Calculated properties

| crystal | symmetry | system | measured | theory | remark | theoretical electronic band gap [eV] |
|---|---|---|---|---|---|---|
| tetragonal Pb1 Se2 | I4/mcm | under 1.5 GPa | - | GGA-PBEsol | - | 0.00 |
| orthorhombic B4 Cl3 F1 Se4 | Amm2 | - | - | rVV10 | - | 1.74 |
| orthorhombic Ge1 O2 Si1 Sr6 | Imm2 | - | - | DFT-LDA | doubtful: the gap is so narrow that the bands may be crossed or inverted | 0.05 |
| rhombohedral Al2 Mg1 Se4 | R-3m | constrained to the MgAl<sub>2</sub>S<sub>4</sub> lattice | - | M05 | - | 3.41 |
| rhombohedral Ga4 In1 P3 Sb2 | R3m | - | - | HSE | - | 0.17 |
| orthorhombic Ca2 Sn1 Te3 | Immm | - | - | HSE | - | 1.47 |
| monoclinic Ba4 Br1 I4 P1 | C2/m | - | - | r²SCAN | - | 1.96 |
| scheelite-type CaMoO<sub>4</sub> | - | (001)-plane biaxial strain: +2%, cell clamped out of plane | unstrained CaMoO4 (tetragonal scheelite, I41/a): band gap = 4.5 eV (single crystal, optical absorption) | RS-DDH | - | 5.89 |
| Cd2OS | P3m1 | at 1.5 GPa | - | optPBE-vdW | - | 0.00 |
| AlBN2 | P-4m2 | at 2.5 GPa | - | r²SCAN | - | 3.63 |
| tetragonal Cs2 Li2 Se1 Te1 | P4mm | - | - | DD-r2SCANH | - | 3.80 |
| tetragonal Mg5 Y3 | I4/mmm | constrained to the Mg<sub>5</sub>Sc<sub>3</sub> lattice | - | HISS | - | 0.00 |
| AuIn2 | Fm-3m | - | band gap = 0 eV (a metal, no gap) | r²SCAN | - | 0.00 |
| tetragonal Cu2 La2 N1 Sb2 | I4/mmm | - | - | DFT-LDA | - | 0.00 |
| tetragonal Al2 C1 O1 | P-4m2 | biaxially strained by +3% in the (001) plane | - | HSE | - | 2.44 |
| rhombohedral Al1 O3 Sc1 | R3c | - | - | HSE | - | 6.61 |
| cubic Pd1 Sn1 | P2<sub>1</sub>3 | - | Pd1 Sn1 (B31, Pnma): band gap = 0 eV (a metal, no gap) | DFT-LDA | - | 0.00 |
| orthorhombic As1 B1 Ga1 N1 | Amm2 | constrained to the AlBNAs lattice | - | AK13 | - | 2.24 |
| t-LaNbO<sub>4</sub> | - | - | LaNbO4 (monoclinic fergusonite, C2/c): band gap = 4.35 eV (powder, UV-vis diffuse reflectance) | GW (G₀W₀@PBEsol) | - | 6.08 |
| rhombohedral N3 W1 Y1 | R3c | under 10 GPa | - | r²SCAN | - | 1.85 |
| trigonal Hg1 S1 Te3 Zn3 | P3m1 | biaxially strained by +1.6% in the (10-10) plane | - | HSE | - | 0.40 |
| trigonal Hf1 Rh9 V2 | P-3m1 | - | - | GGA-PBEsol | - | 0.00 |
| NS | P21/c | at 1.5 GPa | - | M06-SX | doubtful: a label or description may not fit the structure that was computed | 3.29 |
| cubic Al1 O6 Pb2 Ta1 | Fm-3m | biaxially strained by -3% in the (001) plane | - | r²SCAN | - | 2.91 |